## Li3In2 [R-3m]
DFT-PBEsol results
average volume per atom: 18.4 Å³ per atom
expt.: volume = 19.18 Å³/atom (diffraction)

## Au4AgSn [C2/m]
SevenNet-0 (machine-learned potential) results
average volume per atom: 19.1 Å³ per atom

## IrAl3 [Pnma]
PET-OMAD-S (machine-learned potential) results
average volume per atom: 15.9 Å³ per atom

## Y7Pd2S2 [Imm2]
PET-OMat-S (machine-learned potential) results
average volume per atom: 24.6 Å³ per atom

## Sr2RuNiSi2 [P-4m2]
hybrid DFT (HSE06) results
average volume per atom: 23.8 Å³ per atom

## Sc2NbVO8 [Amm2]
DFT-PBEsol results
average volume per atom: 13.5 Å³ per atom

## CsMoO3 [P21/m]
PET-OMat-S (machine-learned potential) results
average volume per atom: 25.9 Å³ per atom

## pyrite-type SiN2
WC results
average volume per atom: 7.3 Å³ per atom